Calculated properties

VPtNi (Imm2), +1% uniaxial strain along [100] by PBE -> density of states within about 0.2 eV of the Fermi energy 0.816 states/eV per atom, average Fermi velocity 3.475 10⁵ m/s, energy relative to the unstrained structure 1.303 meV per atom, uniaxial stress (tension positive) 2.522 GPa
WAlN₂ (tungsten aluminum nitride) (P3m1, no. 156), biaxially strained by -1.5% in the (0001) plane by PW91 -> density of states within about 0.2 eV of the Fermi energy 0.664 states/eV per atom, average Fermi velocity 2.403 10⁵ m/s
Zr₂PtCu intermetallic (P4/mmm, no. 123) by PBEsol+SOC -> density of states within about 0.2 eV of the Fermi energy 0.892 states/eV per atom, average Fermi velocity 3.642 10⁵ m/s
Ba2PbSnO6 (P4/mmm) by r2SCAN (remark: doubtful) -> density of states within about 0.2 eV of the Fermi energy 0.056 states/eV per atom
PtTe (platinum telluride) (R3̄m, no. 166) by r2SCAN+rVV10 -> density of states within about 0.2 eV of the Fermi energy 0.463 states/eV per atom, average Fermi velocity 8.400 10⁵ m/s
HfCoNi2Si4 (Pm) by PBEsol -> density of states within about 0.2 eV of the Fermi energy 0.457 states/eV per atom
Ta₂Nb₂VN₅ (tantalum niobium vanadium nitride) (Imm2, no. 44), P = 6 GPa by LDA -> density of states within about 0.2 eV of the Fermi energy 0.431 states/eV per atom
NiPt intermetallic (Pm3̄m, no. 221) by WC -> density of states within about 0.2 eV of the Fermi energy 1.715 states/eV per atom
TaNbNi6 (Pmm2), -0.75% biaxial strain in the (100) plane by PBE -> density of states within about 0.2 eV of the Fermi energy 0.640 states/eV per atom, energy relative to the unstrained structure 1.857 meV per atom, average in-plane stress (σ_xx + σ_yy)/2 (tensile > 0) -3.095 GPa
AuGaS₂ (gold gallium sulfide) (P3m1, no. 156) by r2SCAN (remark: doubtful) -> density of states within about 0.2 eV of the Fermi energy 0.066 states/eV per atom
NiAs-type CrSe (P63/mmc), +3.6% shear strain between [1-100] and [0001] by PBEsol (remark: not the ground state) -> density of states within about 0.2 eV of the Fermi energy 0.492 states/eV per atom, electron spin polarization in an energy window around E_F 43.77 %, largest local magnetic moment (spin contribution) 3.907 Bohr magnetons; vs experiment: unstrained CrSe (P63/mmc): ordered moment 2.9 μB (powder, for Cr, in the basal plane, neutron diffraction)
Cs2BaHfS4 (P-3m1) by RPBE -> density of states within about 0.2 eV of the Fermi energy 0.897 states/eV per atom
Au₂CuInSn₄ intermetallic (P2/m, no. 10) by WC -> density of states within about 0.2 eV of the Fermi energy 0.426 states/eV per atom
rock salt ScS by revPBE -> density of states within about 0.2 eV of the Fermi energy 0.542 states/eV per atom, average Fermi velocity 7.141 10⁵ m/s
ordered Zr₀.₄Ti₀.₆N (I4/mmm, no. 139) by r2SCAN -> density of states within about 0.2 eV of the Fermi energy 0.418 states/eV per atom
ZrWSiN (R3m, no. 160) by r2SCAN -> density of states within about 0.2 eV of the Fermi energy 0.593 states/eV per atom, average Fermi velocity 3.530 10⁵ m/s